Calculated properties

1. rocksalt lithium fluoride, -0.5% equibiaxial strain in (001): GGA-PBE lowest q = 0 optical phonon frequency ν_opt (minus sign if imaginary) 257.8 cm^-1, mean electronic dielectric constant ε∞ 2.046, directionally averaged long-wavelength refractive index 1.430, birefringence Δn (ne − no) 0.004 [observed: unstrained LiF (Fm-3m): electronic permittivity = 1.9 (from n squared), refractive index = 1.392 (single crystal, visible)]
2. Ti₂WAl₅ (Pmm2): GGA-PBEsol maximum first-shell Al–neighbour separation r_max 2.946 Å
3. lead indium niobate (Amm2): GGA-PBE electron effective mass 0.80 mₑ
4. PZT 50/50 (I4mm): GGA-PBEsol (remark: without LO-TO splitting) top zone-centre optical mode 799 cm^-1
5. BaZnSe₂ (P3m1), at 1.5 GPa: HSE06@PBE theoretical bandgap 1.38 eV
6. Hf₂Au (I4/mmm), +1.5% equibiaxial strain in (001): GGA-PBE V/N 20.8 Å³ per atom [observed: unstrained Hf2Au (I4/mmm): volume = 20.19 Å³/atom (diffraction)]
7. Ta₂ZrN₃ (P-62m): r²SCAN theoretical bandgap 0.00 eV
8. rocksalt aluminum nitride: HSE theoretical Eg^dir 7.366 eV [observed: AlN (F-43m): smallest direct gap = 5.93 eV (film, spectroscopic ellipsometry)]
9. VW₂ (Fmmm): GGA-PBEsol N(E) within ~0.2 eV of EF 0.547 states/eV per atom, avg. Fermi velocity vF 6.368 10⁵ m/s
10. In2AlP3 (I-4m2): PET-OMat-S (machine-learned potential) V/N 24.4 Å³ per atom
11. ordered In₀.₈Al₀.₂P (R3m), -1% equibiaxial strain in (0001): DFT-LDA V/N 23.5 Å³ per atom
12. Ge₂ZrTiO₆ (P4mm): GGA-PBE electron effective mass 0.45 mₑ